PBE+U gives rhombohedral CuMnO6V2 [R3, No. 146] a largest single-site spin moment (m_max) of 4.550 μB.

PET-OMat-S (machine-learned potential) predicts that tetragonal CeRu2Si2 [I4/mmm, No. 139] (-1% [100] uniaxial strain) has a volume per atom of 17.1 Å^3/atom. Measurements on unstrained CeRu2Si2 (I4/mmm) find a volume of 17.15 Å³/atom (diffraction).

PBEsol gives AlBNSb [Pmm2] an electronic DOS in a window of about ±0.2 eV centered on the Fermi energy of 0.256 states/eV per atom and an average band velocity magnitude at EF of 7.104 10⁵ m/s.

r2SCAN gives NiAs-type NbS (+3% equibiaxial strain in (0001)) an electronic DOS in a window of about ±0.2 eV centered on the Fermi energy of 0.655 states/eV per atom, an average band velocity magnitude at EF of 5.341 10⁵ m/s, an energy difference ΔE with respect to the unstrained lattice of 22.68 meV atom⁻¹ and an average in-plane normal stress (+ tensile, − compressive) of 7.781 GPa.

PBE gives SrCaSn2O6 [I-42m] (remark: doubtful) a direction-averaged hole mass mh (harmonic mean) of 1.541 m_0.

r2SCAN predicts that orthorhombic Ba3HfO9Ti2 [Pmm2, No. 25] (-0.8% equibiaxial strain in (001)) (remark: doubtful) has a direction-averaged hole mass mh (harmonic mean) of 1.309 m_0.

PBE+D3(BJ) gives monoclinic AsFPSb2 [C2/m, No. 12] (-1% equibiaxial strain in (001)) an electronic DOS in a window of about ±0.2 eV centered on the Fermi energy of 0.163 states/eV per atom, an energy difference ΔE with respect to the unstrained lattice of 1.244 meV atom⁻¹ and an average in-plane normal stress (+ tensile, − compressive) of -0.884 GPa.

PBEsol predicts that rhombohedral GaO4ScZn [R3m, No. 160] has a volume per atom of 11.6 Å^3/atom.

SevenNet-l3i5 (machine-learned potential) predicts that LiLu2Pt [Fm-3m] (+1.6% uniaxial strain along [001], other dimensions held) has an energy difference ΔE with respect to the unstrained lattice of 1.753 meV atom⁻¹ and a uniaxial stress (tension positive) of 1.706 GPa.

PBEsol predicts that 2H-AgGaO2 (remark: without LO-TO splitting) has a top zone-centre optical mode of 684 cm^-1. Measurements on AgGaO2 (3-layer polytype, R-3m) find a highest zone-centre phonon of 674 cm⁻¹ (powder, Raman).

r2SCAN predicts that orthorhombic NbO4Ru [Cmmm, No. 65] (-2.4% equibiaxial strain in (001)) has a magnetic moment of 0.17 Bohr magnetons per atom.

PBEsol gives orthorhombic Fe2GaO4 [Imma, No. 74] (-0.5% equibiaxial strain in (100)) a longest O–neighbour distance in the first coordination sphere of 2.036 angstrom and an εzz (z normal to the (100) plane) of 0.579 %.

PBE predicts that tetragonal InN5Sc2Y2 [I4/mmm, No. 139] has an effective mass of electrons of 0.21 m_0.

PET-OMat-S (machine-learned potential) predicts that orthorhombic Fe3HgNi4 [Pmmm, No. 47] has a modulus of rigidity (Hill average) of 66.89 GPa and a Young's modulus E in the Hill approximation of 168.5 GPa.

WC predicts that trigonal ordered Mg0.25Cd0.25Zn0.5O [P3m1, No. 156] (remark: doubtful: it includes the strain energy of another functional's geometry) has an E_f of -1.69 eV/atom.

PBEsol predicts that tetragonal AgIn3 [I4/mmm, No. 139] (+2% equibiaxial strain in (001)) has a volume per atom of 22.9 Å^3/atom.

PET-MAD-S 1.6 (machine-learned potential) predicts that trigonal Ge6PbSi5 [P3m1, No. 156] has a lowest optical-branch frequency at the BZ center (negative for an imaginary mode) of 29.10 cm^-1.

PBEsol gives trigonal ordered Sn0.25Ge0.625Si0.125 [P3m1, No. 156] (-2.4% equibiaxial strain in (0001)) an average in-plane normal stress (+ tensile, − compressive) of -3.649 GPa.

rev-vdW-DF2 gives WMoTe4 [P-6m2] an a-axis length of 3.535 angstrom, a c of 14.09 angstrom, a volumetric mass density of 8.606 g/cm3, a mean NN distance of 2.734 angstrom, a min. Te–1NN distance of 2.731 angstrom and a longest Te–neighbour distance in the first coordination sphere of 2.737 angstrom.

LDA gives marcasite-type FeSe2 [Pnnm, No. 58] (+1.5% [001] uniaxial strain) (remark: doubtful) a volume per atom of 15.8 Å^3/atom. In experiments on unstrained FeSe2 (Pnnm), the volume is 16.51 Å³/atom (148 K, diffraction).

vdW-DF-cx predicts that orthorhombic Ag3Ir [Cmmm, No. 65] (P = 4 GPa) has an electronic DOS in a window of about ±0.2 eV centered on the Fermi energy of 0.593 states/eV per atom and an average band velocity magnitude at EF of 5.478 10⁵ m/s.

PET-MAD-S 1.6 (machine-learned potential) gives Zn6Sb3As [R-3m] a bulk modulus K of 56 GPa.

PBE gives orthorhombic GeHfSiV [Pmm2, No. 25] (+3.6% equibiaxial strain in (001)) a volume per atom of 17.0 Å^3/atom.

r²SCAN+D3(BJ)-ATM gives orthorhombic HfNbO8Ti2 [Cmm2, No. 35] (strained +3% in shear between [100] and [001]) a magnetic moment of 0.08 Bohr magnetons per atom.

PBE predicts that tetragonal Ca2In8Mn [P4/mmm, No. 123] has a largest single-site spin moment (m_max) of 3.270 μB.

r²SCAN+D3(BJ) predicts that trigonal ordered AlP0.5As0.5 [P3m1, No. 156] has a direction-averaged hole mass mh (harmonic mean) of 0.366 m_0.

r2SCAN gives hcp Cd [P6_3/mmc, No. 194] (remark: without LO-TO splitting) a top zone-centre optical mode of 87 cm^-1.

r²SCAN+D3(BJ) predicts that monoclinic ordered GaSe0.625S0.375 [Cm, No. 8] (-2.4% equibiaxial strain in (100)) has an a-axis length of 32.72 angstrom, a cell length b of 3.601 angstrom, a c of 6.230 angstrom, a volumetric mass density of 4.828 g/cm3, a mean NN distance of 2.361 angstrom and a min. S–1NN distance of 2.312 angstrom.

PBE predicts that PbSi3CGe3 [Pmm2] has an E_f of 0.35 eV/atom.

PBE predicts that a two-dimensional (2D) nanosheet of HfSe2SnTe2 (under an in-plane biaxial strain of +0.5%) (remark: doubtful) has an electron work function of 5.30 eV.

mBJ gives rhombohedral Ag6AsPS6 [R3, No. 146] (+1.2% [0001] uniaxial strain) a computed energy gap of 1.76 eV.

PET-OMat-S (machine-learned potential) gives monoclinic Ge2Sb2Se2Te3 [Cm, No. 8] (+1% [100] uniaxial strain) a volume per atom of 31.0 Å^3/atom.